At the PBEsol level, Fe2BiTiO6 (space group R3) (+0.8% uniaxial strain parallel to [1-100]) (remark: not the ground state) shows a lattice constant a of 5.319 angstrom, a unit-cell parameter c of 14.15 angstrom, a crystal density of 6.716 g/cm³, an average nearest-neighbour interatomic distance of 1.977 angstrom, a min. Fe–1NN distance of 1.943 angstrom and an average transverse strain of -0.311 %.
According to HSE06@PBE, alpha-GeSe (space group Pnma) has a calculated direct gap Eg,dir of 1.417 eV. Measurements on it find a smallest direct gap of 1.15 eV (single crystal, room-temperature absorption).
At the PBE level, perovskite calcium hafnium oxide (+1% (100) biaxial strain) shows an electron band mass of 0.81 m_0.
At the SevenNet-0 (machine-learned potential) level, NbNH (space group Pmn21) (remark: without LO-TO splitting) shows a top zone-centre optical mode of 1473 cm⁻¹.
According to LDA, Ti6O (space group P-31m) (remark: doubtful: it includes the strain energy of another functional's geometry) has an enthalpy of formation of -0.94 eV per atom.
At the PBEsol level, SnSiC2 (space group R3m) (on the lattice of PbSiC2) shows an average nearest-neighbour interatomic distance of 1.993 angstrom and an average distance from the Sn site to its 4 nearest neighbors of 2.172 angstrom.
At the PBEsol level, AuGa2 (space group Fm-3m) shows a second-order elastic constant C44 of 26.97 GPa, a Hill-averaged Poisson ratio of 0.396, a polycrystalline longitudinal sound velocity of 3.414 km s⁻¹, a vt (polycrystal) of 1.417 km s⁻¹ and a θD^el of 179.1 K. When it is measured, the Debye temperature is 196 K (fluorite).
At the HSEsol level, ScYN2 (space group P3m1) shows a calculated electronic band gap of 2.16 eV.